HSE06 run on VW3Pd2 (space group P4mm) finished: volume = 15.0 Å3/atom
PBEsol run on Ba2S3Y (space group C2/m, no. 12) finished: volume = 26.9 Å3/atom
r2SCAN run on BaCa2O9ScTi2 (space group P-3m1, no. 164) finished: volume = 12.5 Å3/atom
rev-vdW-DF2 run on Ge2SbAsF10 (space group P1) finished: volume = 15.8 Å3/atom
PET-MAD-S 1.6 (machine-learned potential) run on Pb2BiI (space group R-3m) finished: volume = 38.3 Å3/atom
TM run on Pb4Sb2O (space group I4mm) finished: volume = 27.8 Å3/atom
HSE06 run on HfSr2Te4 (space group Pbam, no. 55) finished: volume = 35.0 Å3/atom
PET-OMat-S (machine-learned potential) run on Pd4W (space group I4/m, no. 87) finished: volume = 15.1 Å3/atom
PBEsol+SOC run on Cd3MgTe4 (space group Pm-3m, no. 221) finished: volume = 26.8 Å3/atom
MACE-MPA-0 (machine-learned potential) run on CoHf3NbSb2Ti2 (space group Amm2, no. 38) finished: volume = 19.2 Å3/atom
PET-OMat-S (machine-learned potential) run on MgZnGa (space group P-6m2) finished: volume = 18.1 Å3/atom
r2SCAN run on AgAu2Zn4 (space group R-3m, no. 166) finished: volume = 16.6 Å3/atom
PET-OMAD-S (machine-learned potential) run on IrRuScZr (space group F-43m, no. 216) finished: volume = 16.6 Å3/atom
r2SCAN run on Li2O4W(IV) finished: volume = 10.3 Å3/atom [experimental value: volume = 10.36 Å³/atom (diffraction)]
r2SCAN run on CoFePt (space group P-6m2, no. 187) finished: volume = 12.9 Å3/atom
r²SCAN+rVV10 run on Al2Ni2Se5 (space group P-3m1, no. 164) (remark: not the ground state; doubtful) finished: volume = 20.3 Å3/atom
r²SCAN+D3(BJ) run on AgGe2Sr2 (space group C2/m, no. 12) finished: volume = 26.1 Å3/atom
rVV10 run on AlGaSe2 (space group Cm, no. 8) (remark: doubtful: it relaxed to a cell whose proportions differ from the given one's by over 8%) finished: volume = 25.8 Å3/atom
PET-OMat-S (machine-learned potential) run on Ba2CuZn (space group P6_3/mmc, no. 194) finished: volume = 38.7 Å3/atom
PET-OMat-S (machine-learned potential) run on AuCaGa (space group Imm2, no. 44) finished: volume = 22.0 Å3/atom [experimental value: AuCaGa (Pnma): volume = 21.31 Å³/atom (diffraction)]
LDA run on GaAl3As3Bi (space group R3m) finished: volume = 24.4 Å3/atom
PBEsol run on Al2InNP2 (space group Imm2, no. 44) finished: volume = 18.2 Å3/atom
r2SCAN run on Ba3Hf2O7 (space group I4/mmm, no. 139) finished: volume = 15.7 Å3/atom
r2SCAN run on AuSSe2SrY (space group Pm, no. 6) finished: volume = 25.5 Å3/atom
LDA run on NbWMo2Si2Ge6 (space group Imm2) finished: volume = 14.5 Å3/atom
r2SCAN run on ilmenite CdO3Ti (space group R-3, no. 148) finished: volume = 11.9 Å3/atom [experimental value: volume = 11.85 Å³/atom (diffraction)]
r2SCAN run on NNi2Sn2Sr2 (space group C2/m, no. 12) finished: volume = 21.6 Å3/atom
r2SCAN run on Al2As3Ga8N4P3 (space group Pm, no. 6) finished: volume = 17.2 Å3/atom
HSE06 run on CaRb2Se4Zn2 (space group C2/m, no. 12) finished: volume = 28.6 Å3/atom
PBEsol run on BaKSb (space group P6_3/mmc, no. 194) finished: volume = 37.4 Å3/atom
PBEsol run on B2 CsH finished: volume = 25.8 Å3/atom [experimental value: CsH (Fm-3m): volume = 32.40 Å³/atom (diffraction)]
PET-OMat-S (machine-learned potential) run on BaBi2Li4 (space group R-3m, no. 166) finished: volume = 26.4 Å3/atom